DFT results

HSE predicts that Sc6Pd2GaSn3 in I4mm has a volume per atom of 20.7 A^3/atom.

r²SCAN gives BaSnO2 in Pmmn a volume per atom of 24.4 A^3/atom.

GGA-PBEsol predicts that Rb4Hg2O in C2/m has a volume per atom of 37.5 A^3/atom.

r2SCAN+rVV10 gives tungsten ditelluride in P-6m2 a volume per atom of 26.6 A^3/atom.

r²SCAN predicts that AuSn in Pnma has a volume per atom of 22.0 A^3/atom. In experiments on AuSn (P63/mmc), the volume is 22.35 Å³/atom (diffraction).

Stillinger-Weber (force field) predicts that Hg6SeSTe4 in Cm has a volume per atom of 31.1 A^3/atom.

r²SCAN gives Nb3Co2Cu in P4/mmm a volume per atom of 14.2 A^3/atom.

GGA-PBEsol gives V3Ag2 in Fmmm (remark: doubtful: it relaxed to a cell whose proportions differ from the given one's by over 8%) a volume per atom of 14.5 A^3/atom.

GGA-PBEsol gives Pt5Sn in Cmmm a volume per atom of 15.7 A^3/atom.

GGA-PBEsol gives Al8Si in I4/mmm a volume per atom of 15.9 A^3/atom.

MACE-MPA-0 (machine-learned potential) predicts that MnAl2Ga in P42/mnm has a volume per atom of 16.1 A^3/atom.

r2SCAN+rVV10 gives Cu2GeS2Te in Imm2 a volume per atom of 20.6 A^3/atom.

r²SCAN predicts that La2Pt2Sn in P2/m has a volume per atom of 25.3 A^3/atom.

PET-OMat-S (machine-learned potential) predicts that PtAgCu2 in R-3m has a volume per atom of 14.4 A^3/atom.

EAM (force field) gives WPd2Pt in Fmmm a volume per atom of 15.8 A^3/atom.

HSE gives InAl2NP2 in I-4m2 a volume per atom of 17.7 A^3/atom.

GGA-PBEsol gives BaCuGa2 in Cmcm a volume per atom of 22.0 A^3/atom.

LAK gives Hf4IrRh3As4 in P-43m a volume per atom of 19.0 A^3/atom.

HSE predicts that BeSeO in P213 has a volume per atom of 11.3 A^3/atom.

SG4 gives Cd2HgSTe2 in I-4m2 a volume per atom of 30.9 A^3/atom.

GGA-PBEsol gives Ba2SrTi2O7 in Cmmm a volume per atom of 13.7 A^3/atom.

PBEsol+D3(BJ) predicts that AsS2 in P-3m1 has a volume per atom of 18.2 A^3/atom.

DFT-LDA gives Cu3VSTe3 in R3m a volume per atom of 22.7 A^3/atom.

EAM (force field) gives Pt2Al in Pnma (remark: doubtful: it relaxed to a cell whose proportions differ from the given one's by over 8%) a volume per atom of 15.0 A^3/atom.